DFT results

According to PET-OMat-S (machine-learned potential), a (110) slab of NiCuAl (F-43m, No. 216) (5.9 Å film) has a surface energy of 1.26 J/m².
According to PBE, the point defect Sb_Mg in ordered Cd0.5Mg0.5O (P3m1, No. 156) (1 in 9) has a lattice constant a of 3.481 Å, a lattice constant c of 5.679 Å, a mean distance from the doped site to its 4 nearest neighbours of 2.154 Å and a change in volume per atom of 2.432 %.
According to PET-MAD-S 1.6+D3(BJ) (machine-learned potential), Y2ScInN4 (R3m, No. 160) has an elastic constant C44 of 95.89 GPa and a Poisson's ratio (Hill average) of 0.236.
According to PBE0, In4SbP3 (P-43m) has a theoretical widest gap near the Fermi level of 1.289 eV and a theoretical gap between filled and empty levels of 1.289 eV.
According to PBE, the point defect F_O (site 1 of 3) in Te2GeO6 (P21/c, No. 14) (8.33% F) has a theoretical widest gap near the Fermi level of 1.763 eV and a theoretical gap between filled and empty levels of 0.618 eV.
At the PBE+D3(BJ) level, a 2D sheet of SnSSe (P3m1, No. 156) (3 layers) (remark: doubtful) shows an electron affinity of 5.52 eV.
According to r2SCAN, a (110) slab of WMoN (I41md, No. 109) (7.5 Å film) (remark: doubtful: it includes the strain energy of another functional's geometry) has a surface energy of 2.85 J/m².
At the HSE06@PBE level, the neutral point defect Va_Te (site 3 of 4) in kochkarite (PbBi4Te7) (P-3m1, No. 164) (36-atom cell) shows a theoretical widest gap near the Fermi level of 0.564 eV and a theoretical gap between filled and empty levels of 0.564 eV. Experimentally, undoped PbBi4Te7 (P-3m1) has a band gap of 0.2 eV.
At the HSE06@PBE level, ordered InSe0.75S0.25 (P3m1, No. 156) shows a theoretical widest gap near the Fermi level of 1.116 eV and a theoretical gap between filled and empty levels of 1.116 eV.
According to PBE+D3(BJ), a 2D sheet of BiSbS3 (Cm, No. 8) (1 layer) has a mean distance to the nearest neighbour of 2.698 Å, a height between the outermost atoms of 6.576 Å, a lattice constant a of 6.826 Å and a lattice constant b of 11.82 Å.
According to r2SCAN, a (100) slab of YAlSi (Cmcm, No. 63) (6.0 Å film) has a work function of 3.46 eV.
According to LAK, In substituting for Ge (site 2 of 2) in Ge (P43212) (1 in 24) has a theoretical widest gap near the Fermi level of 0.428 eV and a theoretical gap between filled and empty levels of 0.000 eV.
At the r2SCAN level, a neutral Mo vacancy in TiMoSi4 (P2/c) (24-atom cell) (remark: doubtful: the result may have an error that comes from the set-up or the analysis) shows a mean outward shift of the defect site's first shell of neighbours of -0.037 Å.
According to PBEsol, a (100) slab of Ir2Pd (I4/mmm, No. 139) (6.9 Å film) has a density of states within about 0.2 eV of the Fermi level of 1.817 states/eV per atom.
According to HSE06, a (001)-cut slab of osmium diselenide (about 9 Å thick, with Te for the outermost Se) has an ionization potential of 5.01 eV.
At the r2SCAN level, the neutral point defect H_i in ordered Hf0.4Zr0.6N (C2/m, No. 12) (30-atom cell) shows a density of states within about 0.4 eV of the Fermi level of 0.296 states/eV per atom.
At the rev-vdW-DF2 level, the point defect Bi_Mo (next to 6 Te) in WMo3Se2Te6 (Pmm2, No. 25) (1 in 6) shows a theoretical gap between filled and empty levels of 0.000 eV.
At the PBE level, Pd2Cd3HgAl2 (Pm, No. 6) shows a density of states within about 0.4 eV of the Fermi level of 0.326 states/eV per atom.
At the revPBE level, a neutral Ti vacancy (site 1 of 2) in BaSrTi2O6 (Cm) (30-atom cell) shows a net spin moment of the cell of 4 μB and a largest spin moment on one atom of 0.688 μB.
According to r2SCAN+rVV10, a (001) slab of molybdenum (11.0 Å film) has a work function of 3.96 eV. As measured, it has a work function of 4.5 eV (single crystal, (001) face, thermionic emission).
According to PBEsol, AgCuAl3 (P3m1) has a lattice constant a of 4.216 Å, a lattice constant c of 5.191 Å, a density of 5.245 g/cm³, a mean distance to the nearest neighbour of 2.505 Å and a shortest distance between two atoms of 2.466 Å.
According to PBE+D4, a (100) slab of AgCuAl2 (Imm2, No. 44) (8.7 Å film) has a density of states within about 0.2 eV of the Fermi level of 0.402 states/eV per atom.
According to MACE-MPA-0 (machine-learned potential), MnP-type platinum monogermanide (Pnma, No. 62) has a volume of 16.8 Å³ per atom. In the lab, it shows a volume of 16.14 Å³/atom (diffraction).
According to r2SCAN, the neutral point defect Va_O (next to 2 Hf and 1 Ti) in ordered Hf0.5Ti0.5O2 (P21/m, No. 11) (24-atom cell, from the pure elements) has a defect formation energy of 6.05 eV.